[PBEsol] Zr2Sn in P63/mmc (remark: doubtful): resistivity at 300 K = 39.9 μΩ cm
[evGW0@PBEsol] MgO in F-43m: calculated smallest direct gap = 6.338 eV [expt.: MgO (Fm-3m): band gap = 7.8 eV]
[PBEsol] BaLaZn₂Ga₂ in P3̄m1: energy of formation = -0.46 eV per atom
[PBEsol] Rh₂NiSb in I4/mmm: volume = 14.1 Å³ per atom